Calculated properties

BaHgS2 (Pmc21)
functional: r2SCANh
calculated band-gap energy: 2.00 eV

triclinic copper(II) tungstate
functional: PBE+D3
calculated band-gap energy: 0.51 eV
experiment: band gap 2.3 eV

rock salt sodium iodide
functional: PBE0
polycrystalline shear modulus G: 9.01 GPa
isotropic modulus of elasticity E: 22.7 GPa
effective isotropic Poisson ratio: 0.261
elastic tensor component C11: 31.6 GPa
elastic tensor component C12: 8.0 GPa
elastic tensor component C13: 8.0 GPa
experiment: shear modulus 8.5 GPa (polycrystal, 298 K), Young's modulus 22 GPa, Poisson's ratio 0.27 (cubic, polycrystal, 293 K), C11 29.31 GPa (single crystal, 293 K, ultrasonic), C12 8.8 GPa (295 K)

Ni3(BO3)2 (Pnnm), on the r2SCAN+U structure
functional: HSE06
remark: on the structure from r²SCAN+U, of the electrons alone, at long wavelengths
n: 1.90
optical anisotropy Δn: 0.0561

Ca3Cr2Si3O12 (Ia-3d)
functional: vdW-DF3-opt2
spin contribution to the Cr magnetic moment: 2.38 μB

ZrI3 (zirconium triiodide) (Pmmn)
functional: PBE0
atomic volume: 46.6 Å^3/atom
experiment: ZrI3 (P63/mcm): volume 37.78 Å³/atom (diffraction)

antifluorite sodium telluride
functional: BEEF-vdW
unit cell dimension a: 7.354 angstrom
experiment: a = 7.329 Å (antifluorite)

h-YMO (P63cm)
functional: PBE+U
calculated band-gap energy: 0.00 eV
experiment: optical gap 1.35 eV (powder, absorption edge)

zinc aluminate spinel, r2SCAN-optimized structure
functional: B3LYP
calculated band-gap energy: 6.40 eV

delafossite silver indium oxide
functional: HSE06+D3
formation energy per atom: -1.08 eV per atom

defect chalcopyrite cadmium thiogallate
functional: HSE06
calculated band-gap energy: 3.27 eV
experiment: band gap 3.44 eV (298 K, direct; nature of gap disputed, absorption)

MoF5 (C2/m)
functional: PBE+D3
remark: D3 may have made this false
atomic volume: 15.3 Å^3/atom
experiment: volume 14.65 Å³/atom (diffraction)